Compound & Space group & Case & Method & Remark & Energy of formation [eV per atom] & lab value \\
\hline
hexagonal Ag₃Rh & P6̄m2, No. 187 & - & DFT-PBE & doubtful: it includes the strain energy of another functional's geometry & 0.2 & - \\
tetragonal RbLiO & P4/nmm, No. 129 & - & DFT (LDA) & - & -1.7 & - \\
hexagonal cadmium sulfide & P6₃/mmc, No. 194 & - & DFT-PBEsol & - & -0.5 & CdS (P63mc): formation enthalpy = -161.9 kJ/mol (single crystal, 298 K) \\
A15 V3Si & Pm-3n & - & DFT (LDA) & doubtful: it includes the strain energy of another functional's geometry & -0.5 & formation enthalpy = -150.7 kJ/mol (cubic) \\
InGaAsP3 & P3m1 & - & DFT-r2SCAN & - & -0.1 & - \\
AgNi & P-3m1 & - & DFT-PBEsol & - & 0.2 & - \\
cubic AgCu₂Ge & Fm3̄m, No. 225 & - & DFT-r2SCAN & - & 0.1 & - \\
rhombohedral SiTiN₂ & R3̄m, No. 166 & - & DFT-r2SCAN & - & -1.1 & - \\
HfZr2CN2 & I4mm & - & DFT-r2SCAN & doubtful: it includes the strain energy of another functional's geometry & -1.7 & - \\
A15 V₃Co & - & - & DFT-r2SCAN & - & -0.2 & - \\
hexagonal zirconium dialuminide & P6/mmm, No. 191 & - & DFT-PBEsol & - & -0.4 & ZrAl2 (C14 Laves, MgZn2 type (hP12), P63/mmc): formation enthalpy = -168.9 kJ/mol (298 K, solution calorimetry in liquid Al) \\
delta′-NbN & P63/mmc & - & DFT-PBE & - & -1.1 & NbN (phase not stated): formation enthalpy = -237.7 kJ/mol (298 K) \\
tetragonal RhAgCu₂ & P4/mmm, No. 123 & - & MACE-MPA-0 (machine-learned potential) & - & 0.1 & - \\
tetragonal ordered In₀.₅Sc₀.₅N & P4̄m2, No. 115 & - & revPBE & - & -0.8 & - \\
hexagonal TiWAlC & P6̄m2, No. 187 & - & DFT-r2SCAN & - & -0.5 & - \\
2H-silicon carbide & P6₃mc, No. 186 & wurtzite input cell & PET-OMAD-S (machine-learned potential) & - & -0.3 & SiC (phase not stated): formation enthalpy = -67 kJ/mol (298 K) \\
LaAl2Ga2 & P-3m1 & - & DFT-r2SCAN & - & -0.4 & - \\
tetragonal lead sulfide & P4₂/mmc, No. 131 & - & DFT-r2SCAN & - & -0.2 & PbS (Fm-3m): formation enthalpy = -100.4 kJ/mol (298 K) \\
tetragonal iridium disulfide & P4₂/mnm, No. 136 & - & DFT-PBEsol & - & -0.3 & IrS2 (Pnma): formation enthalpy = -33 kcal/mol (298 K) \\
cubic ordered Zr₀.₂₅Hf₀.₇₅N & Pm3̄m, No. 221 & - & PET-OMAD-S (machine-learned potential) & - & -1.9 & - \\
CsAu3Se2 & P-3m1 & - & DFT-r2SCAN & - & -0.5 & - \\
LiGaSe2 & I-42d & - & DFT (LDA) & - & -0.9 & - \\
Ag2CuTi & P3m1 & - & DFT-PBEsol & - & 0.1 & - \\
orthorhombic SnHfO₄ & Cmmm, No. 65 & - & MACE-MPA-0 (machine-learned potential) & - & -2.7 & - \\